Computed values

At the DFT (PBEsol) level, Ni3Al3Si (R-3m, No. 166) shows an atomic volume of 12.7 A^3/atom. According to DFT (r2SCAN), U2AsN2 (P-3m1) has an elastic stiffness coefficient c13 of 76.95 GPa, an elastic stiffness coefficient c33 of 250.1 GPa, an elastic stiffness coefficient c44 of 90.35 GPa, a highest spin moment of any atom of 1.306 μ_B, a Hill-averaged Poisson ratio of 0.249 and an isotropic aggregate VP of 4.661 km s⁻¹. Measurements on U2AsN2 (P-3m1) find an ordered moment of 1.6 μB (for U, at 4 K, by neutron diffraction). At the MACE-MPA-0 (machine-learned potential) level, Hf2PtNi3Al2 (P3m1) shows an E_form of -0.79 eV/atom. At the r2SCAN+D3(BJ) level, CuSiO3 (Pmma, No. 51) (ε_biax = -2.4% in the (001) plane) (remark: not the ground state) shows a d_max from Si to its first coordination shell of 1.650 Å and a strain component in the direction normal to (001) of 3.118 %. At the TASK level, RbAgC2N2 (R-3m) shows an electron effective mass m* of 1.10 m_e. At the DFT (PBEsol) level, TiNb2Pt4Al (R-3m) shows a D(E) averaged from about 0.2 eV below to about 0.2 eV above EF of 0.767 states/eV per atom. According to DFT (r2SCAN), ScCrW4 (Cm, No. 8) has a lattice constant a of 10.10 Å, a b-axis length of 3.130 Å, a c-axis lattice parameter of 6.339 Å, a D_calc of 14.57 g/cm3, a mean NN distance of 2.658 Å and a ∠(a, c) of the conventional cell of 108.7 °. According to DFT (r2SCAN), Rb5AgAs2 (R-3m, No. 166) has an elastic stiffness coefficient c13 of 5.51 GPa, an elastic stiffness coefficient c33 of 42.35 GPa, an elastic stiffness coefficient c44 of 3.18 GPa, a Hill-averaged Poisson ratio of 0.331, an isotropic aggregate VP of 2.598 km s⁻¹ and a transverse wave speed cT in a polycrystalline solid of 1.307 km s⁻¹. At the PET-OMat-S (machine-learned potential) level, MgLu2S3 (P-3m1, No. 164) shows a frequency of the lowest Γ-point optical mode (negative values denote imaginary frequencies) of 96.61 1/cm. According to PET-OMAD-S (machine-learned potential), cubic BaSnO3 (Pm-3m, No. 221) (under 2 GPa) has an atomic volume of 13.9 A^3/atom. As measured, BaSnO3 (Pm-3m) at ambient pressure has a volume of 13.87 Å³/atom (diffraction). According to DFT (LDA), FeSe (P6_3/mmc, No. 194) (remark: doubtful: it relaxed to a cell whose proportions differ from the given one's by over 8%) has a D(E) averaged from about 0.2 eV below to about 0.2 eV above EF of 1.211 states/eV per atom, a mean magnitude of the group velocity on the Fermi surface of 2.383 10⁵ m/s and a highest spin moment of any atom of 0.000 μ_B. According to DFT (PBEsol), MgMnTeO6 (P312, No. 149) (remark: not the ground state) has a bulk modulus K of 131 GPa. At the DFT (r2SCAN) level, ZnHg2S3 (Cc) shows an absorption edge at α = 10 μm⁻¹ of 2.272 eV, a reflectance (589 nm) of 24.71 %, a real part of the complex refractive index at 589 nm of 2.921, a k at 589 nm of 0.381, a real part of the complex refractive index at 193 nm of 2.282 and a k at 193 nm of 1.693. At the DFT (PBEsol) level, tetragonal TaRu (ε_biax = +0.5% in the (100) plane) shows a D(E) averaged from about 0.2 eV below to about 0.2 eV above EF of 1.004 states/eV per atom, a mean magnitude of the group velocity on the Fermi surface of 4.914 10⁵ m/s, a strain energy of 0.709 meV per atom and an average in-plane stress (σxx + σyy)/2 (tensile > 0) of 1.880 GPa. At the DSH level, Mg2CdZnS4 (P3m1) (+1.2% biaxial strain in the (0001) plane) shows a computed lowest direct band-gap energy E_dir of 3.736 eV. According to DFT (r2SCAN), In3Al2AsSb4 (C2) has a median optical transition energy of 3.498 eV.